| Compound | Symmetry | System | Theory | Remark | Result | measured |
|---|---|---|---|---|---|---|
| Pt2SSe2Te | P3m1 | sheet, 1 layer | SevenNet-0 (machine-learned potential) | doubtful: it includes the strain energy of another functional's geometry | enthalpy of formation -0.36 eV atom⁻¹ | - |
| Fe-Co-Ni-Sn compound Fe3Co2NiSn6 | Cmmm | - | MACE-MPA-0 (machine-learned potential) | - | Hill-averaged shear modulus GH 60.15 GPa; Hill Young's modulus EH 153.8 GPa; ω_max(Γ) of the simulation cell 228.4 cm^-1; mixing enthalpy with respect to P6/mmm FeCoSn2 and P6/mmm FeNiSn2 2.664 meV atom⁻¹ | - |
| ScGaN2 | C2/m | - | RPBE | doubtful: it includes the strain energy of another functional's geometry | enthalpy of formation -0.76 eV atom⁻¹ | - |
| Ge2N4Si | R3m | neutral silicon monovacancy (4-fold site), 28-atom cell, from the pure elements | MACE-MPA-0 (machine-learned potential) | - | E_form 8.21 eV | - |
| Ti3NbN4 (titanium niobium nitride) | I4/mmm | (100) surface, 10.7 Å film | PET-OMat-S (machine-learned potential) | - | surface energy 0.98 J/m² | - |
| GeNNaO(100) | Pca2_1 | 5.6 Å film | DFT-PBEsol | - | ⟨dNN⟩ 1.869 angstrom; film thickness measured between the outermost atomic centers 4.092 angstrom; smallest interatomic separation 1.724 angstrom | - |
| InGaTe2 (indium gallium telluride) | Pm | neutral indium monovacancy (site 3 of 3), 24-atom cell, from the pure elements | DFT (r2SCAN) | doubtful: it includes the strain energy of another functional's geometry | E_form 0.07 eV | - |
| dicesium oxide(11-20) | R-3m | 6.4 Å film | PBE+D3(BJ) | doubtful: it includes the strain energy of another functional's geometry | surface energy 0.25 J/m² | - |
| In5GaAs6 (indium gallium arsenide) | Cm | - | PET-OMat-S+D3(BJ) (machine-learned potential) | - | bulk modulus 56 GPa | - |
| CdGeMgO6Sn | R3 | - | DFT-PBEsol | - | density 6.194 g/cc; ⟨dNN⟩ 1.979 angstrom; a-axis length 5.248 angstrom; lattice constant c 14.30 angstrom; average distance between Sn and its 6 nearest neighbours 2.076 angstrom; average distance between Ge and its 6 nearest neighbours 1.932 angstrom | - |
| TiTaSi4 (titanium tantalum silicide) | C2 | germanium replacing silicon (site 1 of 4), 1 in 20 | DFT (r2SCAN) | - | a-axis length 3.540 angstrom; unit-cell edge length b 13.79 angstrom; lattice constant c 3.578 angstrom; average distance from the dopant site to its 8 nearest neighbors 2.652 angstrom; relative change in volume per atom 0.655 % | - |
| MgZnTe2 | P3m1 | (11-20) surface, 6.6 Å film | DFT-PBEsol | - | E_vac − E_VBM 5.61 eV | - |
| TaWGe4 | Cmmm | (100) surface, 9.4 Å film | DFT-PBEsol | - | near-Fermi-level density of states (DOS, window half-width ≈ 0.2 eV) 0.635 states/eV per atom | - |
| AsGa3Sb2 | P3m1 | neutral antisite gallium on the arsenic sublattice, 24-atom cell, from the pure elements | DFT-PBE | - | E_form 1.34 eV | - |
| Sc2SeTeS | - | sheet | PET-OMAD-S (machine-learned potential) | - | enthalpy of mixing from the two-dimensional end members Sc2SeTe2 and Sc2SeS2 of the same structure type 41.90 meV atom⁻¹ | - |
| N8Pb3Si3 | C2 | - | PET-MAD-S 1.6 (machine-learned potential) | - | volume per atom 13.0 A^3/atom | - |
| InGaSe2 (indium gallium selenide) | P6_3mc | two-dimensional crystal, 3 layers | SevenNet-l3i5+D3(BJ) (machine-learned potential) | - | cleaving energy 0.30 J/m² | - |
| Zn3CdAs8 (zinc cadmium arsenide) | C222 | - | DFT (r2SCAN) | - | a-axis length 10.84 angstrom; unit-cell edge length b 11.10 angstrom; lattice constant c 4.470 angstrom | - |
| LaNiSi2 (lanthanum nickel silicide) | Cmcm | - | DFT-PBE | - | near-Fermi-level density of states (DOS, window half-width ≈ 0.2 eV) 0.446 states/eV per atom | - |
| SSe5W3 | - | two-dimensional crystal | PET-OMAD-S+D3(BJ) (machine-learned potential) | doubtful: the cell and its end members may not have kept one structure | enthalpy of mixing from the two-dimensional end members WSe2 and WS2 of the same structure type -0.972 meV atom⁻¹ | - |
| Heusler MnNi2Sb | - | lithium replacing nickel, 25% Li | DFT-PBE | - | near-Fermi-level density of states (DOS, window half-width ≈ 0.4 eV) 0.453 states/eV per atom; degree of spin polarisation around EF -10.55 %; net spin magnetization integrated over the cell 8.401 μB; highest spin magnetic moment among all atomic sites 3.691 μB | - |
| Na2TaNbO6 (sodium tantalum niobium oxide) | Fm-3m | - | revTPSS | - | volume per atom 12.5 A^3/atom | - |
| magnesium metasilicate | - | (100)-cut slab, about 12 Å thick (on the ordered crystal's own axes), with S for the outermost O | HSEsol | - | E_vac − E_VBM 6.66 eV | - |
| AlB2N3(100) | I-4m2 | 8.1 Å film | HSE06@PBE | - | theoretical VBM–CBM gap 2.79 eV | - |
| Ge3S2SeSn3Te3(010) | Cm | 18.6 Å film | DFT (r2SCAN) | - | electron affinity χ 4.03 eV | - |
| Ba2LaAg3O7 (barium lanthanum silver oxide) | Pmmm | nitrogen replacing oxygen (site 1 of 4), 14.3% N | WC | - | near-Fermi-level density of states (DOS, window half-width ≈ 0.4 eV) 0.443 states/eV per atom | - |
| InAlSe3 (indium aluminum selenide) | R32 | (10-10) surface, 3.9 Å film | DFT-PBE | - | E_vac − E_VBM 5.86 eV | - |
| RbAu | Pm-3m | (110) surface, 11.9 Å film | DFT-PBE | - | ⟨dNN⟩ 3.570 angstrom; film thickness measured between the outermost atomic centers 8.863 angstrom; smallest interatomic separation 3.569 angstrom | - |
| BaCd2P2 (barium cadmium phosphide) | P-3m1 | (11-20) surface, 8.9 Å film | DFT-PBE | - | theoretical smallest direct gap 0.717 eV | bulk BaCd2P2 (P-3m1): band gap = 1.51 eV (extrapolated with Varshni's formula, for 0 K, by photoluminescence) |
| NbW2 | Cmmm | (010) surface, 6.8 Å film | PET-OMat-S (machine-learned potential) | - | surface energy 2.88 J/m² | - |
| quartz (silicon(IV) oxide) | P3_221 | (0001) surface, 9.2 Å film | DFT (LDA) | doubtful: it includes the strain energy of another functional's geometry | surface energy 2.60 J/m² | SiO2 (quartz, P3121): mean surface energy = 0.78 J/m² (powder) |
| GeSSe | - | arsenic replacing selenium in a sheet, 1 in 12 | revPBE+D3 | doubtful | net spin magnetization integrated over the cell 0.346 μB; highest spin magnetic moment among all atomic sites 0.056 μB | - |